First-principles data

DFT (PBE) predicts that an InAlS3(11-20) slab (#161) (film thickness 6.3 Å) has an E_vac − E_CBM of 4.77 eV.
GLLB-SC predicts that calcium sulphate (#216) has a computed minimum vertical band gap of 10.96 eV.
Experimentally, Ta3Au (Pm-3n) has a volume of 17.78 Å³/atom (diffraction). DFT (PBE) predicts that A15 Ta3Au has a cell volume per atom of 18.0 Å3/atom.
SevenNet-l3i5 (machine-learned potential) gives V(Cs)⁰ in cesium chloride (#65) (32-atom supercell at -3% equibiaxial strain parallel to (110), Cl-rich growth conditions) (remark: doubtful: it relaxed to a cell whose proportions differ from the given one's by over 8%) an energy of formation of -0.84 eV.
DFT (PBEsol) predicts that Ca3NP (Pm-3m) has an orientationally averaged effective hole mass (harmonic average) of 0.236 m0, a Hill shear modulus of 56.72 GPa, an E_VRH of 133.1 GPa, a C11 of 160.7 GPa, a C12 of 21.60 GPa and a C44 of 49.49 GPa.
DFT (PBE) gives the (11-20) surface of NiAs-type NiBi (P63/mmc) (8.2 Å film) a specific surface energy of 0.89 J m⁻².
DFT (PBEsol) predicts that Cd4S3O (#221) has a formation energy from the elements of -0.57 eV per atom.
When Pd2Si (P-62m) is measured, the volume is 13.94 Å³/atom (diffraction). DFT (PBEsol) predicts that palladium silicide (#189) has a cell volume per atom of 13.9 Å3/atom.